| compound | symmetry | case | method | remark | result | experiment |
|---|---|---|---|---|---|---|
| B2 TiRu | Pm-3m | -2.4% uniaxial strain along [110] | r2SCAN | - | volume 14.3 Å³ per atom | unstrained TiRu (Pm-3m): volume = 14.42 Å³/atom (diffraction) |
| Co5Ge2Si3 | P4/mmm | +1% biaxial strain in the (001) plane | LDA | - | density of states within about 0.2 eV of the Fermi energy 0.873 states/eV per atom; DOS spin polarization near EF -21.87 %; largest atomic spin magnetic moment 0.494 Bohr magnetons | - |
| cubic rubidium tungsten chloride Rb2WCl6 | Fm-3m | - | PBE | - | volume 29.7 Å³ per atom | volume = 27.42 Å³/atom (293 K, diffraction) |
| Ge7Sn | P3m1 | - | PBE | without LO-TO splitting | highest Γ-point phonon frequency 270 cm-1 | Ge0.875Sn0.125 (alloy, diamond cubic, biaxially strained, Fd-3m): highest zone-centre phonon = 295 cm⁻¹ (film, 125 K, Raman spectroscopy) |
| orthorhombic Ru2Rh intermetallic | Cmcm | -1.6% strain applied along the [100] axis | r2SCAN | - | lattice parameter a 2.662 Å; lattice parameter b 14.15 Å; unit-cell edge length c 4.300 Å; density ρ 12.51 g/cc; mean NN distance 2.644 Å; shortest Rh–X distance (X in the first shell) 2.643 Å | - |
| monoclinic W3ReS4Te4 | Pm | - | r2SCAN+D3(BJ) | - | volume 22.2 Å³ per atom | - |
| V2NbTa2C5 | Immm | - | PBE | - | volume 10.5 Å³ per atom | - |
| rhombohedral gallia | R3m | lattice parameters set to Al2O3 values | GW (G0W0 from PBE) | - | calculated direct band gap 5.020 eV | unstrained Ga2O3 (β, C2/m): smallest direct gap = 4.9 eV (ARPES) |